Calculated properties

When La2PtCuGe6 (P4mm, tetragonal) is calculated with DFT (r2SCAN), the E_f is -0.6 eV/atom.
When La3AgSnS7 (P63, hexagonal) is calculated with r²SCANh, the E_f is -1.8 eV/atom.
When Li2SrCaN2 (P-4m2, tetragonal) is calculated with DFT (r2SCAN), the E_f is -0.7 eV/atom.
When LiZnN (Pnma, orthorhombic) is calculated with r²SCAN+rVV10, the E_f is -0.4 eV/atom. Measurements on LiZnN (F-43m) find a formation enthalpy of -137 kJ/mol, or -0.475 eV/atom (powder, high-temperature oxide melt drop solution calorimetry).
We ran HSEsol on LaCuMgSe3 (Cmcm, orthorhombic) and found that its E_f is -1.5 eV/atom.
We ran DFT (r2SCAN) on NaAuGe (Imm2) and found that its E_f is -0.3 eV/atom.
When Li2BeH4 (I41/a, tetragonal) is calculated with DFT (r2SCAN), the E_f is -0.3 eV/atom.
We ran DFT-PBE on LaAuIn (P63/mmc) (no spin) and found that its E_f is -0.7 eV/atom.
We ran DFT (r2SCAN) on RbCu4Se3 (P4/mmm, tetragonal) and found that its E_f is -0.5 eV/atom.
We ran DFT (r2SCAN) on TiFeOsGe (F-43m, cubic) and found that its E_f is -0.3 eV/atom.
When L10 MnIr is calculated with DFT-PBE, the E_f is -0.3 eV/atom.
When Ba6Cr2O9 (R32, rhombohedral) is calculated with DFT (r2SCAN), the E_f is -2.6 eV/atom.
When NdRu2P2 (I4/mmm, tetragonal) is calculated with DFT (r2SCAN), the E_f is -1.1 eV/atom.
We ran DFT (r2SCAN) on Mg3Sb2 (P-4m2, tetragonal) and found that its E_f is -0.5 eV/atom. As measured, Mg3Sb2 (trigonal, P-3m1) has a formation enthalpy of -313 kJ/mol (298 K).
We ran DFT (r2SCAN) on Ni3Se2 (Ia-3d, cubic) and found that its E_f is -0.1 eV/atom. In experiments on Ni3Se2 (R32), the formation enthalpy is -179.5 kJ/mol (298.15 K, direct reaction calorimetry).
When NaLi(BF4)2 (C2/m, monoclinic) is calculated with DFT (r2SCAN), the E_f is -3.2 eV/atom.
We ran DFT-PBE on Os2ZrSi (Fm-3m, cubic) and found that its E_f is -0.4 eV/atom.
When HoCrTeO6 (P-31c, trigonal) is calculated with r²SCAN+U, the E_f is -2.4 eV/atom.
When Zr5Pb3B (P63/mcm, hexagonal) is calculated with DFT (r2SCAN), the E_f is -0.5 eV/atom.
When Be2NH (Pna21) is calculated with DFT (r2SCAN), the E_f is -0.6 eV/atom.
When K2SrTa2O7 (I4/mmm, tetragonal) (spin-restricted) is calculated with DFT (r2SCAN), the E_f is -3.0 eV/atom.
We ran DFT (r2SCAN) on RhPSe (Pmn21) and found that its E_f is -0.7 eV/atom.
When MoClF2 (Cc, monoclinic) is calculated with r²SCAN+U, the E_f is -2.2 eV/atom.
When Sn2P2Se6 (C2/m, monoclinic) is calculated with optB86b-vdW, the E_f is -0.2 eV/atom.
When TaWSe4 (Pmma, orthorhombic) is calculated with r²SCAN+rVV10, the E_f is -0.8 eV/atom.
We ran DFT (r2SCAN) on ThCoNi4 (Amm2, orthorhombic) and found that its E_f is -0.3 eV/atom.
We ran r²SCAN+rVV10 on NaBaVO4 (P3m1, trigonal) and found that its E_f is -2.9 eV/atom.
When ZrNi2Si3 (I4/mmm, tetragonal) is calculated with DFT (r2SCAN), the E_f is -0.7 eV/atom.
When KLaNbMoO6 (P63/mmc, hexagonal) is calculated with DFT (r2SCAN), the E_f is -2.8 eV/atom.
When Y3Ge5 (Fdd2, orthorhombic) is calculated with DFT (r2SCAN), the E_f is -0.8 eV/atom.
When AlTi3CN3 (Pm-3m, cubic) is calculated with DFT (r2SCAN), the E_f is -1.5 eV/atom.
We ran DFT (r2SCAN) on Ag2Bi2SeS3 (R-3m) and found that its E_f is -0.3 eV/atom.